At the PET-OMAD-S (machine-learned potential) level, the (110) Pb3S2Se surface (space group I4/mmm, tetragonal) (d_slab = 11.9 Å) shows a surface energy per unit area of 0.20 J/m^2.

At the r2SCAN+D3(BJ) level, a sheet of BiSbS3 (space group C2/m) (1 layer) shows an IP of 6.05 eV.

At the RPBE level, Bi substituting for Ti in ZrTi2N3 (space group C2/m) (1 in 10) (remark: doubtful: it includes the strain energy of another functional's geometry) shows an energy of substitution of 7.57 eV.

At the rev-vdW-DF2 level, an antimony substitutional on tellurium (site 1 of 3) in WMoSTe3 (space group P3m1, trigonal) (doped with 8.33% antimony) shows a lattice parameter along the a axis of 3.419 Å, a cell parameter along the c axis of 13.70 Å, a ⟨d_NN⟩ (dopant site, 3-fold coordination) of 2.777 Å and a ΔV/V (per-atom volumes) of -0.727 %.

According to vdW-DF-C09, the neutral hydrogen interstitial in SnSi2CGe2 (space group P3m1, trigonal) (-2% biaxial strain in the (0001) plane of the ordered structure, 54-atom supercell, referenced to the pure elements) (remark: doubtful: it includes the strain energy of another functional's geometry) has a defect formation energy of 0.89 eV.

At the SCAN level, Ag2Ti3TeP6O24 (space group R3, rhombohedral) shows a direction-averaged hole mass m_h (harmonic mean) of 3.958 m0.

According to SevenNet-l3i5 (machine-learned potential), Sc3InSi4O14 (space group C2, monoclinic) has a bulk modulus of 157 GPa.

At the SevenNet-0 (machine-learned potential) level, a nitrogen substitutional on oxygen (next to 2 Hf) in hafnium zirconate (space group P-4m2, tetragonal) (1 in every 16 substituted) shows an energy of substitution of 5.12 eV.

According to SCAN, InAl2GaO6 (space group R3, rhombohedral) has a conduction-band effective mass of 0.31 m0.

At the PBE level, Al3InSb4 (space group P-43m, cubic) shows a G_VRH of 26.36 GPa, an aggregate Young's modulus Y (VRH) of 66.47 GPa, an E_mix (ref. InSb and AlSb, both F-43m) of 9.047 meV per atom, a Poisson's ratio from the Hill-averaged bulk and shear moduli of 0.261, a H_V (empirical estimate) of 3.980 GPa and a polycrystalline longitudinal elastic wave velocity v_l of 4.258 km s⁻¹.

According to PBEsol, a silver substitutional on zinc in Sr2ZnN2 (space group I4/mmm, tetragonal) (1 in every 5 substituted) (remark: doubtful) has a net spin magnetisation per cell of 0.324 Bohr magnetons and a largest on-site spin moment of 0.075 Bohr magnetons.

At the LAK level, a neutral tantalum-site vacancy in HfTa3C4 (space group Pm-3m, cubic) (32-atom supercell) (remark: doubtful) shows a D(E) averaged from about 0.4 eV below to about 0.4 eV above E_F of 0.217 states/eV per atom.

According to HSE06@PBE, the (100) Ga3P2As surface (space group I-4m2, tetragonal) (d_slab = 3.9 Å) has an IP of 5.74 eV.

According to PBE, a neutral hafnium-site vacancy (site 1 of 2) in GeHf3O8 (space group C2, monoclinic) (24-atom supercell) has an average displacement of first-nearest-neighbor atoms away from the defect site of -0.118 Å and a maximum host-atom displacement Δr_max of 1.291 Å.

According to r2SCAN+D3(BJ), a sheet of AuCuO4F2 (space group C2) (1 layer) (remark: doubtful: it includes the strain energy of another functional's geometry) has a formation energy of -0.42 eV per atom.

According to r2SCAN, the (110) molybdenum surface (space group Im-3m, cubic) (d_slab = 6.6 Å) has an electron work function of 4.71 eV. Experiment gives it a work function of 4.95 eV ((110) face).